DFT results

Q: What does PET-OMAD-S (machine-learned potential) give for MgZn₃O₄ (P3m1) (under uniaxial strain of +1.5% in the [0001] direction)?
A: The V/N is 11.9 Å^3/atom.

Task: estimate the PET-OMat-S (machine-learned potential) result for indium (In) (I4/mmm) (external pressure of 2 GPa).
Answer: V/N 26.2 Å^3/atom
As measured, In (I4/mmm) at ambient pressure has a volume of 26.02 Å³/atom (diffraction).

Task: estimate the DFT-PBE result for Tb₄V₂C (Fd3̄m).
Answer: V/N 22.7 Å^3/atom

Q: What does PBE+U give for Gd₂PdGa₈Al₄ (P4/nbm)?
A: The V/N is 19.2 Å^3/atom.

Q: What does optB88-vdW give for MoNbTi₂O₈ (C2/m) (external pressure of 2 GPa)?
A: The V/N is 11.1 Å^3/atom.

Task: estimate the PET-MAD-S 1.6 (machine-learned potential) result for Cu₅Ge₂ (R3̄m) (-3.6% biaxial strain parallel to (0001)).
Answer: V/N 12.8 Å^3/atom

Q: What does SevenNet-0 (machine-learned potential) give for Au4InSb (F-43m) (at 8 GPa)?
A: The V/N is 19.8 Å^3/atom.

Task: estimate the DFT (LDA) result for Y₃InP₄ (Pm3̄m).
Answer: V/N 21.4 Å^3/atom

Task: estimate the PBE+D3 result for α-quartz silica (P3₂21).
Answer: V/N 12.1 Å^3/atom
In experiments on it, the volume is 12.58 Å³/atom (298 K, diffraction).

Q: What does DFT-PBEsol give for In₄AlSb₅ (Imm2) (external pressure of 1.5 GPa)?
A: The V/N is 32.5 Å^3/atom.

Q: What does DFT-PBEsol give for cubic double perovskite Ba₂BiTaO₆ (+1% biaxial strain parallel to (110))?
A: The V/N is 16.0 Å^3/atom.

Q: What does rigid-ion Morse (force field) give for Fe2O3 (R-3c) (-3% biaxial strain in the (0001) plane)?
A: The V/N is 9.2 Å^3/atom.
Experimentally, unstrained Fe2O3 (R-3c) has a volume of 10.06 Å³/atom (diffraction).